crystal & symmetry & system & theory & remark & result & measured \\
\hline
cubic perovskite strontium hafnate & - & - & PBEsol & doubtful; without LO-TO splitting & highest phonon wavenumber at q = 0 (without LO–TO splitting) 597 cm⁻¹ & - \\
TaNbAsP & Imm2 & - & PBEsol & - & length of lattice vector a 3.346 Å; cell parameter along the b axis 3.405 Å; c-axis lattice parameter 11.44 Å; crystal density 9.675 g/cm³; mean nearest-neighbour distance 2.538 Å; minimum first-shell coordination distance d_min of P 2.511 Å & - \\
AlPb2TaO6 & #38 & - & r2SCAN+rVV10 & - & atomic volume 12 Å³ per atom & - \\
Li2TaNbO6 & #146 & ε_[0001] = +1%, uniaxial & PBE & - & atomic volume 11 Å³ per atom & - \\
La2NiTiO6 & P4/mmm & - & MACE-MPA-0 (machine-learned potential) & - & atomic volume 12 Å³ per atom & - \\
ordered Cd0.5Zn0.5S & #8 & ε_[001] = +1%, uniaxial & LDA & - & atomic volume 21 Å³ per atom & - \\
Pt3S2Se4 & #12 & C2/m atomic arrangement with 39% mixed pairs & optB88-vdW & doubtful & average DOS within approximately ±0.2 eV of the Fermi level 0.165 states/eV per atom & - \\
HfWO5 & Pm & +3.6% shear strain between [010] and [001] & r2SCAN & - & mean nearest-neighbour distance 1.888 Å; minimum first-shell coordination distance d_min of O 1.758 Å; maximum first-shell bond length around oxygen 2.112 Å & - \\
Al5Ga2N7 & #160 & - & PET-OMat-S (machine-learned potential) & - & atomic volume 11 Å³ per atom & - \\
tetragonal lead titanate & - & - & PBE & doubtful: it relaxed to a cell whose proportions differ from the given one's by over 8% & atomic volume 14 Å³ per atom & volume 12.68 Å³/atom (298 K, diffraction) \\
LaO & Fm-3m & - & MACE-MPA-0 (machine-learned potential) & - & atomic volume 17 Å³ per atom & - \\
SrCaTi2O6 & #63 & - & RPBE & doubtful: it includes the strain energy of another functional's geometry & E_form -2.9 eV per atom & - \\
LiMg2 & #187 & - & LDA & - & atomic volume 20 Å³ per atom & - \\
FeB-type hafnium monosilicide & - & biaxially strained by +1.5% in the (001) plane & PBEsol & - & maximum first-shell bond length around silicon 2.887 Å; out-of-plane strain normal to (001) -0.783 % & - \\
cubic spinel cadmium indate & - & biaxially strained by -1% in the (110) plane & CHGNet 0.3.0 (machine-learned potential) & - & atomic volume 14 Å³ per atom & unstrained CdIn2O4 (Fd-3m): volume 13.75 Å³/atom (diffraction) \\
NiGaAs & #216 & - & PBEsol & - & average DOS within approximately ±0.2 eV of the Fermi level 0.326 states/eV per atom; mean Fermi speed 6.934 10⁵ m/s & - \\